Simulation summary

Crystal & Space group & System & Method & Average volume per atom [Å³ per atom] & measured \\
\hline
Al3PAsSb & Imm2 & - & PET-MAD-S 1.6 (machine-learned potential) & 24.1 & - \\
MoSi2C3 & P63mc & - & PET-OMat-S (machine-learned potential) & 11.2 & - \\
Li3Ag2F5 & I4/mmm & pressurized to 4.5 GPa & DFT-PBEsol & 9.8 & - \\
ScGe2InTe5 & P3m1 & +1% biaxial strain parallel to (0001) & rVV10 & 30.7 & - \\
Mo2SSe2Te & P3m1 & -1.5% uniaxial strain along [0001] & PBE+D3(BJ) & 19.8 & - \\
Co3Pd & P-6m2 & - & SCAN & 11.8 & - \\
Al2RuCo & P4/mmm & - & DFT-PBEsol & 12.3 & - \\
Ni2Ge & P63/mmc & +2% biaxial strain in the (0001) plane & WC & 11.9 & - \\
WIrO6 & P4/mmm & +1.2% uniaxial strain along [001] & DFT-r2SCAN & 13.7 & - \\
ordered CdS0.25Se0.75 & Cm & - & Stillinger-Weber (force field) & 26.9 & - \\
NiCl2 & P-3m1 & - & DFT (LDA) & 18.0 & NiCl2 (R-3m): volume 20.31 Å³/atom (diffraction) \\
TiNbN2 & R-3m & - & DFT-PBE & 10.2 & - \\
NiRu & R-3m & -1.6% biaxial strain parallel to (0001) & DFT-PBE & 12.2 & - \\
ScSi3 & Pm-3m & - & DFT-PBE & 15.6 & - \\
AlY2Sc2N5 & R3m & pressurized to 15 GPa & DFT-PBEsol & 11.1 & - \\
Mo2WN3 & P-3m1 & +1% biaxial strain parallel to (0001) & PET-OMAD-S (machine-learned potential) & 10.0 & - \\